Calculated properties

Formula, Space group, Case, lab value, Theory, Remark, Formation energy from the elements [eV per atom]
YSc4N5, "C2/m, #12", -, -, PET-OMat-S+D3(BJ) (machine-learned potential), -, -2.06
Sc2GaAlN4, P4/mmm, -, -, PBEsol, -, -1.31
pyrochlore lanthanum zirconate, -, -, "formation enthalpy -4102 kJ/mol (powder, 298 K, high-temperature oxide melt drop solution calorimetry)", SevenNet-0+D3(BJ) (machine-learned potential), -, -3.56
ThPdSn, "F-43m, #216", -, -, TPSS, doubtful: it includes the strain energy of another functional's geometry, -0.86
InLiO, "P4/mmm, #123", -, -, MACE-MPA-0 (machine-learned potential), -, -1.23
ordered Mg0.5Zn0.5Sn2O5, "Amm2, #38", -, -, PBEsol, -, -1.81
ordered Ti0.5Zr0.5Sn0.5Si0.5O4, "P-1, #2", -, -, optB88-vdW, -, -2.81
CaHCl, P63/mmc, -, CaHCl (P4/nmm): formation enthalpy -504.2 kJ/mol (at 298 K), PBE, -, -1.45
Ru2RhPt, Pmm2, -, -, PET-MAD-S 1.6 (machine-learned potential), -, 0.07
TiPtSeS2Te, -, atomically thin sheet, -, r²SCAN, doubtful: it includes the strain energy of another functional's geometry, -0.81
GaPO4, I-4, -, "GaPO4 (trigonal, P3121): formation enthalpy -1413 kJ/mol", WC, doubtful: it includes the strain energy of another functional's geometry, -2.02
PAsO4, Pnma, -, -, LDA, doubtful: it includes the strain energy of another functional's geometry, -2.02